compound	space group	system	experiment	method	remark	result
Au<sub>3</sub>Mn<sub>2</sub>Pd<sub>7</sub>	Fmmm	-	-	r²SCAN	-	energy of the cheapest swap of two unlike atoms -0.05 eV
BaHfO<sub>9</sub>Si<sub>3</sub>	P-6c2	neutral Si monovacancy, Si-rich	-	r²SCAN	-	defect formation energy 13.4 eV
GeO<sub>5</sub>PV	P-1	-	-	HSE	-	volume 13 Å³/atom
grattarolaite (Fe<sub>3</sub>O<sub>7</sub>P)	R3m	-	-	r²SCAN	-	bulk modulus 155 GPa
O<sub>48</sub>PSr<sub>8</sub>Ta<sub>15</sub>	P1	-	-	r2SCANh	-	calculated band gap 4.4 eV
LaOPb(102)	P4/nmm	-	-	r²SCAN	on (102), N next to La, H to O	energy of NH3's fragments side by side in r2SCAN -0.52 eV
InLaRh	P-62m	-	-	r²SCAN	-	shear modulus 26 GPa; Young's modulus 71 GPa
La2NiO4	Cmce	(010) surface	-	r2SCAN+U	-	surface energy 1.1 J/m2
LaO<sub>4</sub>U	R-3m	-	-	r²SCAN	-	shear modulus 64 GPa; Young's modulus 172 GPa
GeHLaNi(101)	P4/nmm	no spin	-	r²SCAN	-	surface energy 1.1 J/m2
ordered Ta<sub>0.75</sub>Nb<sub>0.25</sub>	P4/mmm	-	-	r²SCAN	-	calculated band gap 0.0 eV
B<sub>2</sub>O<sub>3</sub>-I	-	-	volume 9.05 Å³/atom (diffraction)	PBE0	-	volume 10 Å³/atom
La2ZnIrO6	P21/c	-	ordered moment 0.87 μB (monoclinic double perovskite, for Ir, 1.8 K, neutron powder diffraction)	r²SCAN	the magnetic order is undecided	largest atomic moment 0.47 μB; magnetisation 0.09 T; lead of parallel spins over the best other order 0.0 meV per magnetic atom
Cu<sub>2</sub>LiSb<sub>2</sub>Y	P-3m1	-	-	r2SCAN+rVV10	-	shear modulus 39 GPa; Young's modulus 100 GPa
Ba8ScRh7F40	P-1	(-121) surface	-	r²SCAN	-	surface energy 0.5 J/m2
La2Cu2Al	P4/mbm	-	-	r2SCAN+rVV10	-	net moment 0.0 μB/atom
Cu<sub>3</sub>SbTe<sub>4</sub>(211)	I-42m	-	-	r2SCAN+rVV10	-	surface energy 0.5 J/m2
Sc3P2S	Immm	-	-	GGA-PBEsol	-	density 3.57 g/cm³; energy above competing phases -8 meV/atom; states at Fermi level 0.26 per eV per atom
GaMo<sub>8</sub>O<sub>32</sub>Zr<sub>7</sub>	C2	-	-	HSE	-	largest atomic moment 1.19 μB; magnetisation 0.35 T; lead of parallel spins over the best other order 2 meV per magnetic atom
F<sub>6</sub>HfIn<sub>2</sub>(10-12)	P-3m1	-	-	r²SCAN	perhaps lowered by a distortion	surface energy 0.1 J/m2
α-MnMoO<sub>4</sub>(110)	-	-	-	RPBE	-	adsorption energy of H2O by RPBE -0.30 eV; adsorption energy of NH3 by RPBE -0.51 eV; adsorption energy of H2O less that of NH3 by RPBE 0.21 eV
Ca<sub>7</sub>MgO<sub>32</sub>Zr<sub>12</sub>	Cm	no spin	-	r²SCAN	-	density 4.32 g/cm³; cohesive energy 6.91 eV/atom
CuInNi<sub>2</sub>(112)	I4/mmm	no spin	-	r²SCAN	-	work function 4.7 eV
Fe<sub>5</sub>Ni<sub>2</sub>Sb<sub>16</sub>Zn	P2/m	-	-	r²SCAN	-	volume 21 Å³/atom